DFT results

Formula  Space group  System  lab value  Theory  Remark  Result
BaCaNb2O6  Fm-3m  on the lattice of BaSrNb2O6  -  MACE-MPA-0 (machine-learned potential)  -  shear modulus (VRH average) 64.59 GPa; Young's modulus E in the Hill approximation 170.3 GPa; elastic stiffness constant C$_{11}$ 299.7 GPa; elastic stiffness constant C$_{12}$ 83.97 GPa; elastic stiffness constant C$_{44}$ 45.22 GPa; Poisson's ratio ν$_{H}$ in the Hill approximation 0.318
Ag2 O6 Sb1 Ta1  R$\bar{3}$  -  -  LAK  -  reciprocal of the direction-averaged inverse hole effective mass 1.998 m_e
As3 In7 P4  Cm  -  -  PBEsol  -  volume per atom 26.4 Å³ per atom
ordered Mg$_{0.5}$Zn$_{0.5}$O  R$\bar{3}$m  under uniaxial strain of -3% in the [0001] direction  Mg0.5Zn0.5O (alloy): band gap 4.5 eV (film)  GW (G₀W₀@PBE)  -  calculated band gap E$_{g}$ 4.71 eV
Ag1 Au1  R$\bar{3}$m  -  -  PBE+SOC  -  D(E) averaged from about 0.2 eV below to about 0.2 eV above E$_{F}$ 0.294 states/eV per atom; average Fermi velocity 12.73 10⁵ m/s
C1 N1 Nb2  P4/nmm  -  -  PBE  -  volume per atom 11.0 Å³ per atom
cubic perovskite CsCdF3  Pm-3m  -  a = 4.467 Å (cubic perovskite, 300 K, synchrotron powder x-ray diffraction), density 5.639 g/cm³ (perovskite (cubic), 298 K, X-ray)  PBEsol  -  unit-cell parameter a 4.471 Å; ρ$_{calc}$ 5.617 g/cm^3; mean nearest-neighbour distance 2.421 Å
Cl6 La1 Pr1  P$\bar{6}$  -  -  LDA (VWN)  -  maximum local spin moment 2.013 μB
Ag1 K5 S3  P$\bar{6}$2m  -  -  PBEsol  doubtful: the cell is unstable against strain in DFT  elastic stiffness constant C$_{11}$ 31.90 GPa; elastic stiffness constant C$_{12}$ 28.79 GPa; elastic stiffness constant C$_{13}$ 0.20 GPa; elastic stiffness constant C$_{33}$ 27.13 GPa; elastic stiffness constant C$_{44}$ -11.85 GPa
Hf1 O2  P4$_{2}$/mnm  constrained to the IrO$_{2}$ lattice  -  PBEsol  -  mean nearest-neighbour distance 1.943 Å; mean Hf-site bond distance (CN = 6) 1.978 Å
In4GaAlP6  Cm  -1.5% uniaxial strain along [100]  -  PET-MAD-S 1.6 (machine-learned potential)  -  volume per atom 23.7 Å³ per atom
Co1 Cu1 Ni2  P4mm  (001) in-plane biaxial strain of -3%, no out-of-plane cell relaxation  -  PBE  -  mean nearest-neighbour distance 2.418 Å; shortest Co–neighbor distance in the first coordination shell 2.418 Å; longest Co–X distance (X = first-shell neighbor) 2.523 Å
As8 Cr1 Ni1  P$\bar{3}$1c  -  -  PBE  -  unit-cell parameter a 6.695 Å; lattice parameter c 9.435 Å
Ni1 Ru1 Si4  R$\bar{3}$m  -  -  PBE  -  volume per atom 14.3 Å³ per atom
HfZr2SiO8  Amm2  -  -  LAK  -  CBM effective mass 0.89 m_e
Ge1 Mg2 O6 Sn1  R3  under uniaxial strain of -1.6% in the [1$\bar{1}$00] direction  -  PBEsol  -  average transverse strain 0.471 %